Calculated properties

Within DFT (r2SCAN), TiPt3 (P63/mmc) is found to have a V/N of 15.1 Å³ per atom. Experimentally, TiPt3 (P-3m1) has a volume of 14.61 Å³/atom (diffraction).

ZnCr2ZrSe6 (Cm) was studied in r2SCAN+rVV10 (remark: the magnetic order is undecided), where its magnetic moment per atom equals 0.60 μB/atom.

Within DFT (r2SCAN), In6B (P63/mmc) is found to have a V/N of 24.1 Å³ per atom.

Within DFT (r2SCAN), La2Sc4O9 (C2/m) is found to have a V/N of 12.9 Å³ per atom.